First-principles data

N-niobium pentoxide, +1% biaxial strain in the (001) plane; HISS; calculated minimum direct band gap: 4.272 eV; orientationally averaged effective hole mass (harmonic average): 9.007 m_0; energy relative to the unstrained structure: 3.899 meV/atom; average in-plane stress (tensile positive): 4.432 GPa; vs observed: unstrained Nb2O5 (orthorhombic T-phase, Pbam): band gap 3.42 eV (powder, UV-vis spectroscopy)